formula & symmetry & case & theory & remark & result & observed \\
\hline
RhPtAs(100) surface & #225 & - & r2SCAN+rVV10 & - & work function 5.1 eV & - \\
hexagonal titanium diboride & - & - & GGA-PBEsol & - & K$_0$ 266 GPa & bulk modulus = 251 GPa (298 K, adiabatic) \\
Ti$_{28}$Al$_8$C$_{21}$ & #147 & - & DFT-LDA & - & enthalpy of formation -0.8 eV/atom & - \\
alpha-yttrium fluorosulfide & #129 & - & r2SCAN meta-GGA & - & modulus of rigidity 61 GPa; Young's modulus (Y) 155 GPa & - \\
Ni3Pb2Sn & P-3m1 & - & r2SCAN meta-GGA & - & K$_0$ 49 GPa & - \\
AcZrO$_2$N & #62 & - & r2SCAN meta-GGA & - & donor level depth E$_C$ − E$_D$ (hydrogenic model) 0.84 meV; hydrogenic donor radius 79.2 Å; ε$_{static}$ (point-charge screening) 109.2 & - \\
CoNi$_3$P$_8$ & #148 & - & r2SCAN meta-GGA & - & magnetization M 0.0 Bohr magnetons per atom & - \\
Mg$_{63}$Zn$_8$SnN$_{48}$ & #1 & - & r2SCAN meta-GGA & - & enthalpy of formation -0.8 eV/atom & - \\
orthorhombic zinc silicon nitride & #33 & - & r2SCAN meta-GGA & - & cell volume per atom 10 A^3/atom & - \\
HfZrI8 & P2 & - & r2SCAN meta-GGA & - & enthalpy of formation -1.1 eV/atom & - \\
Ca$_{12}$Te$_4$O$_{25}$ & #1 & - & r2SCAN meta-GGA & - & enthalpy of formation -2.5 eV/atom & - \\
niobium digermanide (NbGe$_2$) & #66 & - & r2SCAN meta-GGA & - & K$_0$ 151 GPa & - \\
CaInI$_3$ & #62 & H$_{\mathrm{i}}$ defect & r2SCAN, against HSE06's band edges & - & donor ionization energy 2.21 eV; E$_A$ − E$_V$ 1.40 eV; ionisation energy of the defect's deepest level with respect to the closer band edge 1.40 eV; E$_f$(H_i⁺, E$_F$ = E$_{VBM}$) 0.74 eV & - \\
CsHf$_2$Te$_3$Se(0001) surface & #166 & - & r2SCAN+rVV10 & - & E$_{surf}$ 0.3 J/m² & - \\
Fe$_3$Pt & #127 & - & r2SCAN meta-GGA & - & cell volume per atom 13 A^3/atom & Fe3Pt (Pm-3m): volume = 14.49 Å³/atom (diffraction) \\
RbNaTeO$_3$ & #14 & - & r2SCAN+rVV10 & - & conduction-band density of states effective mass 1.04 m_e; hole density-of-states effective mass 3.47 m_e; minimum energy separation to the next conduction band for states near the CBM 0.18 eV; lightest principal electron mass 0.78 m_e; electron effective mass in the heaviest direction 1.87 m_e; absolute CBM offset between spin channels 0.00 eV & - \\
NaAlSe2 & I4/mcm & (110) surface & r2SCAN meta-GGA & - & E$_{surf}$ 0.2 J/m² & - \\
GeSi3 & P-4m2 & - & r2SCAN meta-GGA & - & magnetization M 0.0 Bohr magnetons per atom & - \\
WBe$_3$ & #164 & - & r2SCAN meta-GGA & - & K$_0$ 192 GPa & - \\
W$_5$Re$_2$Ge$_2$ & #139 & - & r2SCAN meta-GGA & - & enthalpy of formation 0.1 eV/atom & - \\
ScW2Mo & P4/nmm & - & r2SCAN meta-GGA & - & density 11.98 g/cm3; energy above the convex hull of competing phases 28 meV atom⁻¹; energy of cohesion 6.37 eV/atom; density of states at the Fermi level 0.57 per eV per atom & - \\
Li$_4$Sr$_4$Ga$_3$AlN$_8$ & #1 & - & a fit to the RPA's screening (on r2SCAN's bands) & - & range-separation parameter of the model dielectric function 1.33 Å⁻¹ & - \\
Li$_2$SrGeS$_4$ & #121 & Ga$_{\mathrm{Ge}}$ defect & the study of a defect (r2SCAN, against HSE06's band edges, with one trapped carrier's self-interaction removed) & - & mid-gap defect formation energy in the most favourable chemical-potential limit 0.13 eV & - \\
CaPt$_3$Al$_2$ & #191 & neutral V$_{\mathrm{Pt}}$ defect & r2SCAN with the RPA's correction & - & RPA-corrected platinum vacancy formation energy 2.47 eV & - \\
Ce2Si2S7 & P-1 & - & HSE06 hybrid DFT & - & computed energy gap 3.2 eV & - \\
Tm15Co20Ni13 & F-43m & - & r2SCAN meta-GGA & 4f levels left out & computed energy gap 0.0 eV & - \\
PdSbO$_4$(100) surface & #109 & - & r2SCAN meta-GGA & - & E$_{surf}$ 0.9 J/m² & - \\
Mg$_3$Sn$_3$Sb$_2$I$_{12}$ & #156 & - & r2SCAN+rVV10 & - & K$_0$ 17 GPa & - \\
GeSb$_4$S$_8$ & #216 & - & r2SCAN meta-GGA & - & enthalpy of formation -0.3 eV/atom & - \\
Fe5Al8 & R-3m & - & r2SCAN meta-GGA & - & K$_0$ 130 GPa & - \\
Sc$_2$TaC$_2$ & #164 & - & r2SCAN meta-GGA & - & density 6.79 g/cm3; energy above the convex hull of competing phases -56 meV atom⁻¹; energy of cohesion 7.01 eV/atom; density of states at the Fermi level 0.29 per eV per atom & - \\
Tl$_{23}$Cd(P$_2$O$_7$)$_6$ & #146 & - & r2SCAN meta-GGA & - & cell volume per atom 17 A^3/atom & - \\